Simulation summary

DFT (r2SCAN) run on Ga3As2Sb (Cm), on the lattice of In3As2Sb finished: mean distance to the nearest neighbour = 2.657 Å, mean distance from the Ga site to its 4 nearest neighbours = 2.713 Å
GFN1-xTB (tight binding) run on Al3PAs2 (Imm2) finished: volume = 21.5 Å³/atom
MACE-MPA-0 (machine-learned potential) run on In5GaPAs5 (Cm) finished: shear modulus (Hill average) = 24.21 GPa, Young's modulus (Hill average) = 63.38 GPa, Poisson's ratio (Hill average) = 0.309, Vickers hardness (empirical estimate) = 3.656 GPa, longitudinal speed of sound in a polycrystal = 4.123 km/s, transverse speed of sound in a polycrystal = 2.168 km/s
DFT-PBEsol run on MgReN2 (P63/mmc) finished: formation energy = -0.44 eV/atom
DFT (LDA) run on CsMoF3 (Pm-3m) finished: theoretical band gap = 0.00 eV
DFT-PBE run on PdNiSi2 (Pmn21), -0.5% biaxial strain in the (100) plane finished: volume = 13.7 Å³/atom
DFT-PBEsol run on ordered Si0.5Ge0.5 (P3m1), +3% biaxial strain in the (11-20) plane, other dimensions held (remark: doubtful) finished: energy relative to the unstrained cell = 22.51 meV/atom
PET-OMAD-S+D3(BJ) (machine-learned potential) run on SnS2 (Fd-3m) finished: bulk modulus = 46 GPa [experiment: SnS2 (P-3m1): bulk modulus = 27.9 GPa]
rev-vdW-DF2 run on ZnPbS2 (P4mm), at 4 GPa finished: lattice constant a = 4.781 Å, lattice constant c = 3.674 Å, density = 6.657 g/cm³, mean distance to the nearest neighbour = 2.547 Å, shortest distance from Pb to its first shell of neighbours = 3.015 Å, longest distance from Pb to its first shell of neighbours = 3.015 Å
DFT-PBEsol run on WNb2Mo3Co7 (R3m), +0.75% biaxial strain in the (11-20) plane finished: volume = 12.7 Å³/atom
DFT-PBEsol run on Sn2GeSiO8 (P2/m), -1% biaxial strain in the (001) plane finished: energy relative to the unstrained cell = 2.242 meV/atom, mean in-plane stress, positive in tension = -3.114 GPa
PET-OMAD-S (machine-learned potential) run on Cs2Ge2Cl3Br3 (P-4m2) finished: lowest optical phonon at the zone centre (negative if imaginary) = -135.6 cm⁻¹
rev-vdW-DF2 run on Ni2OSBr2 (Pmm2), at 1.5 GPa finished: density of states within about 0.2 eV of the Fermi level = 0.479 states/eV per atom, spin polarisation near the Fermi level = 16.58 %, largest spin moment on one atom = 0.362 μB
DFT-PBEsol run on Mg2ZnO3 (P-3m1) (remark: without LO-TO splitting) finished: highest zone-center phonon = 615 cm-1
DFT-PBE run on ReB4 (Immm) finished: longest distance from Re to its first shell of neighbours = 2.304 Å
DFT (LDA) run on RbBa2PCl2 (P-6m2) finished: theoretical smallest direct gap = 1.359 eV
DFT (r2SCAN) run on Pb2AlNbO6 (Amm2) (remark: doubtful: it includes the strain energy of another functional's geometry) finished: formation energy = -2.36 eV/atom
SevenNet-l3i5 (machine-learned potential) run on ScBi2AlO6 (R3), +2% biaxial strain in the (0001) plane finished: volume = 13.0 Å³/atom
LAK run on Ni3Fe (R-3m) finished: magnetic moment = 1.25 μB/atom [experiment: Ni3Fe (Cu3Au type, Pm-3m): saturation moment per atom = 1.2 μB (0 K, ordered state)]
DFT-PBEsol run on ZrTi2N3 (P-3m1), +1.5% biaxial strain in the (0001) plane finished: strain normal to the (0001) plane = -1.169 %
PBEsol+SOC run on 1T-SnSe2 (P-3m1) finished: theoretical smallest direct gap = 0.668 eV [experiment: smallest direct gap = 1.62 eV (optical measurement)]
vdW-DF-cx run on greenockite (CdS), +1% biaxial strain in the (10-10) plane (remark: without LO-TO splitting) finished: highest zone-center phonon = 291 cm-1 [experiment: CdS (F-43m): highest zone-centre phonon = 246 cm⁻¹ (film, 4.1 nm, 100 K, in situ resonant Raman)]
DFT-PBEsol run on Sr2PbZrO6 (Fm-3m) (remark: doubtful) finished: hole mass (harmonic mean over directions) = 1.252 m_e
HSE03 run on WMoCrN3 (R32) finished: magnetic moment = 0.45 μB/atom
DFT-PBE run on zinc-blende GaN (F-43m), at 3 GPa finished: hole mass (harmonic mean over directions) = 0.346 m_e [experiment: GaN (wurtzite, P63mc) at ambient pressure: hole mass = 0.8 m_e]
DFT-PBE run on ordered Pd2Ge0.5Si0.5 (C2/m), -1.2% biaxial strain in the (001) plane finished: theoretical band gap = 0.00 eV
DFT (LDA) run on In2AlAsSb2 (P3m1), +3% biaxial strain in the (0001) plane, other dimensions held finished: energy relative to the unstrained cell = 20.16 meV/atom, mean in-plane stress, positive in tension = 3.353 GPa
PBE+D3 run on PbHg4S5 (Imm2), +1% biaxial strain in the (100) plane finished: electron effective mass = 0.55 m_e
rev-vdW-DF2 run on ZnAl2GeO6 (P-6m2), at 1.5 GPa finished: volume = 10.4 Å³/atom
DFT-PBE run on Pt4Pd (R-3m), +1.6% biaxial strain in the (0001) plane finished: density of states within about 0.2 eV of the Fermi level = 1.892 states/eV per atom, energy relative to the unstrained cell = 7.023 meV/atom, mean in-plane stress, positive in tension = 4.349 GPa
TPSS run on In2PAs (Pm), Pm order with 56% unlike pairs (remark: doubtful: it includes the strain energy of another functional's geometry) finished: energy relative to the Pm order with 44% unlike pairs = -1.696 meV/atom
DFT-PBE run on Sc3In3AlN7 (Cm), +2% biaxial strain in the (001) plane finished: theoretical band gap = 1.31 eV